{"compound": "CrNi7", "space_group": "Fm-3m", "method": "PBEsol", "a-axis length [Å]": 6.959}
{"compound": "AgCNS", "space_group": "Pnnm", "system": "Hg substituting for Ag, 1 in 8", "method": "HSE06", "computed widest band gap in the vicinity of the Fermi level [eV]": 1.495, "computed HOMO-LUMO gap [eV]": 0.631, "net μ_spin per cell [μB]": 1, "highest spin moment of any atom [μB]": 0.289, "experimental value": "AgCNS (C2/c): band gap = 3.4 eV (powder, nanostructure, diffuse reflectance)"}
{"compound": "Mg6PtGa2", "space_group": "P-62m", "system": "(10-10)-oriented surface, 20.1 Å thick layer", "method": "BEEF-vdW", "vacuum work function [eV]": 4.03}
{"compound": "Ni2CuAl4", "space_group": "Amm2", "system": "(010)-oriented surface, 6.9 Å thick layer", "method": "MS1", "remark": "doubtful: it includes the strain energy of another functional's geometry", "γ_surf [J/m2]": 2.04}
{"compound": "K2PdTe2", "space_group": "Immm", "method": "PET-OMat-S (machine-learned potential)", "volume per atom [Å^3/atom]": 33.5}
{"compound": "LaTlI", "space_group": "P-3m1", "system": "sheet, 2 layers", "method": "rVV10", "conduction band minimum below the vacuum level [eV]": 3.73}
{"compound": "WPt6Au", "space_group": "P4/mmm", "system": "neutral platinum on the tungsten site (PtW), supercell of 32 atoms", "method": "r2SCAN", "mean radial displacement of the defect's first coordination shell (positive outward) [Å]": 0.043, "max. displacement of host atoms [Å]": 0.077}
{"compound": "Pd4Au2Cu5", "space_group": "C2/m", "system": "(100)-oriented surface, 19.2 Å thick layer", "method": "r2SCAN+SOC", "γ_surf [J/m2]": 1.67}
{"compound": "Ba3Au2Zn2P4", "space_group": "P-3m1", "system": "mercury replacing zinc (HgZn), 1 in every 8 substituted", "method": "WC", "remark": "doubtful: it includes the strain energy of another functional's geometry", "substitutional energy [eV]": 0.19}
{"compound": "Zr2TaRh", "space_group": "P4/mmm", "system": "(110)-oriented surface, 7.0 Å thick layer", "method": "LDA", "density of states within about 0.2 eV of the Fermi energy [states/eV per atom]": 1.440}
{"compound": "NbCo7", "space_group": "Fm-3m", "system": "neutral cobalt vacancy (VCo) (next to 12 Co), supercell of 32 atoms", "method": "PBEsol", "mean radial displacement of the defect's first coordination shell (positive outward) [Å]": -0.029, "max. displacement of host atoms [Å]": 0.029}
{"compound": "Ca2B2SiO7", "space_group": "P-421m", "system": "(100)-oriented surface, 10.6 Å thick layer", "method": "r2SCAN", "valence band maximum below the vacuum level [eV]": 6.25}
{"compound": "Sr2O5I", "space_group": "C2", "system": "(001)-oriented surface, 16.9 Å thick layer", "method": "PBEsol", "γ_surf [J/m2]": 0.50}
{"compound": "FeCoPd2", "space_group": "I4/mmm", "system": "(100)-oriented surface, 3.7 Å thick layer", "method": "PBEsol", "magnetization M [μB per atom]": 1.47}
{"compound": "ordered Sn0.125Ge0.75Si0.125", "space_group": "Amm2", "system": "neutral germanium vacancy (VGe) (site 1 of 4), relative to the pure elements, supercell of 32 atoms", "method": "r2SCAN", "defect formation energy [eV]": 2.22}
{"compound": "CdHg2S3", "space_group": "Cc", "system": "selenium replacing sulfur (SeS) (site 3 of 3), 1 in every 18 substituted", "method": "r2SCAN+D3(BJ)", "substitutional energy [eV]": 0.13}
{"compound": "SrGeF6", "space_group": "Fm-3m", "system": "(110) surface, 5.9 Å film", "method": "r2SCAN+SOC", "conduction band minimum below the vacuum level [eV]": 2.45}
{"compound": "TiCo", "space_group": "Immm", "method": "vdW-DF2", "density of states within about 0.4 eV of the Fermi energy [states/eV per atom]": 0.650}
{"compound": "SrMgPt2Sn", "space_group": "I-4m2", "system": "(100) surface, 8.7 Å film", "method": "HSE06", "density of states within about 0.2 eV of the Fermi energy [states/eV per atom]": 0.391}
{"compound": "MgTiCuIn", "system": "(110)-oriented film, thickness ~11 Å, Al replacing the outermost In atoms", "method": "PBEsol+DMFT", "largest long-lived d-shell local moment in the paramagnetic state [μB]": 0.670, "max. instantaneous d moment [μB]": 1.808, "quasiparticle mass renormalization": 1.448}
{"compound": "Ti2AlN", "space_group": "P63/mmc", "system": "Ta substituting for Al, 1 in 8", "method": "SCAN+rVV10", "density of states within about 0.4 eV of the Fermi energy [states/eV per atom]": 0.484}
{"compound": "NbRhPtCu", "space_group": "I-4m2", "method": "PBEsol", "elastic modulus C13 [GPa]": 206.4, "elastic modulus C33 [GPa]": 366.9, "elastic modulus C44 [GPa]": 121.1, "Poisson's ratio (Hill)": 0.324, "longitudinal wave velocity of the polycrystalline aggregate [km s⁻¹]": 5.389, "vt (polycrystal) [km s⁻¹]": 2.749}
{"compound": "Ta2MoMnRu2", "space_group": "I4mm", "method": "PBEsol", "volume per atom [Å^3/atom]": 14.7}
{"compound": "Ni2AsSe2", "space_group": "P63/mmc", "method": "rev-vdW-DF2", "volume per atom [Å^3/atom]": 16.7}